First-principles data

We ran MACE-MPA-0 (machine-learned potential) on LiGaGe (space group P63mc) and found that its mean atomic volume is 17.6 A^3/atom. Experimentally, it has a volume of 17.07 Å³/atom (diffraction).
When neutral vanadium on the Ga site in rhombohedral GaVC2 (space group R3m, No. 160) (28-atom cell, from the pure elements) is calculated with PBE (remark: doubtful: it includes the strain energy of another functional's geometry), the energy of formation is -0.92 eV.